Calculated properties

Calculations on orthorhombic Sb2Se3 (Pnma) with PBE+D3 yield a calculated band gap of 0.81 eV. In experiments on it, the band gap is 1.16 eV (indirect, optical absorption threshold). With HSEsol, we obtain for Cs2HgSe2 (Pbam) a calculated band gap of 2.79 eV. In the lab, Cs2HgSe2 (Pbam) shows an optical gap of 3.0 eV (at an unstated temperature, by diffuse reflectance, on a powder). With PBE, we obtain for wurtzite MgTe a calculated band gap of 2.37 eV. As measured, MgTe (P63mc) has a band gap of 3.49 eV (β, wurtzite, direct). With B3LYP, we obtain for BrIn (Cmcm) (remark: it relaxed far from the starting structure) a calculated band gap of 3.71 eV. Experiment gives BrIn (Cmcm) a band gap of 2.13 eV (single crystal, 2 K, wavelength-modulated absorption). Calculations on pyrite FeS2 with MS2 yield a calculated band gap of 1.59 eV. Calculations on AsGa with B3LYP yield a calculated band gap of 1.00 eV. In the lab, it shows a band gap of 1.42 eV (sphalerite, 298 K). Calculations on Ga4S7Sn (Pc) with PBE yield a calculated band gap of 2.17 eV. Experimentally, Ga4S7Sn (Pc) has a band gap of 3.1 eV. With HSE06 with spin-orbit coupling, we obtain for skutterudite IrSb3 (using the r²SCAN-relaxed structure) a calculated band gap of 0.69 eV. Calculations on double perovskite Ba2O6TaYb with PBE0 yield a calculated band gap of 5.71 eV. Calculations on orthorhombic BaBr2 (Pnma) (on the r2SCAN+rVV10 structure) with r²SCAN0 yield a calculated band gap of 6.35 eV. With r²SCAN0, we obtain for potassium red bronze (KMo3O9) (cell and ions relaxed in r2SCAN+U) a calculated band gap of 1.81 eV. With PBE0, we obtain for 2D layered perovskite Cs3I9Sb2 a calculated band gap of 2.65 eV. In the lab, it shows a band gap of 2.05 eV (layered perovskite). Calculations on half-Heusler DyNiSb (using the r²SCAN-relaxed structure) with r²SCAN0 (remark: 4f levels left out) yield a calculated band gap of 1.11 eV. In experiments on it, the band gap is 0.13 eV (quoted experiment). With B3LYP, we obtain for EuMg2Sb2 (P-3m1) a calculated band gap of 1.76 eV. Calculations on rocksalt SYb with B3LYP yield a calculated band gap of 1.60 eV. Measurements on it find a band gap of 1.0 eV (approximate). With DD-RSH-CAM with spin-orbit coupling, we obtain for cubic double perovskite Ba2O6WZn (using the r²SCAN-relaxed structure) a calculated band gap of 5.51 eV. Calculations on BaCoF4 (Cmc2_1) with HSEsol yield a calculated band gap of 4.88 eV. With r²SCANh, we obtain for InNaO6Te2 (Pbca) a calculated band gap of 4.31 eV. Calculations on Sm4GaSbS9 (Aea2) with vdW-DF-cx (remark: 4f levels left out) yield a calculated band gap of 2.10 eV. In the lab, it shows an optical gap of 2.23 eV (orthorhombic). Calculations on Br5Nb (P-1) with r²SCAN-L yield a calculated band gap of 1.68 eV. Measurements on Br5Nb (phase not stated) find a band gap of 2.0 eV. Calculations on β-Ga2Se3 (using the r²SCAN-relaxed structure) with QSGW yield a calculated band gap of 2.88 eV. Experimentally, it has a band gap of 1.98 eV (β, 300 K, electrical). Calculations on B3KO9Zn4 (P2/c) (using the r²SCAN-relaxed structure) with PBE0 yield a calculated band gap of 5.50 eV. With PBEsol, we obtain for F4MgSr (P2_1) a calculated band gap of 6.75 eV. With HSE06, corrected for spin-orbit coupling, we obtain for cubic GeTe (Fm-3m) a calculated band gap of 0.30 eV. In the lab, GeTe (amorphous) shows an optical gap of 0.52 eV (298 K, photon energy where absorption coefficient is 100 cm-1). With LAK, we obtain for xenotime HoO4P (remark: 4f levels left out) a calculated band gap of 6.84 eV. Calculations on Tl2TeBr6 (P4/mnc) (on the r2SCAN+rVV10 structure) with G0W0@PBE yield a calculated band gap of 3.12 eV. As measured, Tl2TeBr6 (P4/mnc) has an optical gap of 2.06 eV (optical). With r²SCANh, we obtain for half-Heusler HfPdSn (F-43m) a calculated band gap of 0.80 eV. Calculations on CsCl-type CsI (Pm-3m) (structure relaxed with r2SCAN+rVV10) with G0W0@r²SCAN yield a calculated band gap of 6.33 eV. Experiment gives CsI (Pm-3m) a band gap of 6.3 eV (B2 (CsCl-type)). Calculations on OSeTh (P4/nmm) (using the r²SCAN-relaxed structure) with HSE06 yield a calculated band gap of 1.63 eV. In experiments on OSeTh (P4/nmm), the band gap is 1.65 eV (single crystal, single-crystal optical absorption). Calculations on Na2Ta4O11 (R-3c) (on the r2SCAN structure) with HSE06 yield a calculated band gap of 5.05 eV. Experiment gives it a band gap of 4.3 eV (powder). Calculations on Ba3Se7Th (Imm2) with HSE06 yield a calculated band gap of 1.86 eV. Calculations on Bi2O5Sr2 (Pnma) (using the r²SCAN-relaxed structure) with evGW0 yield a calculated band gap of 4.16 eV.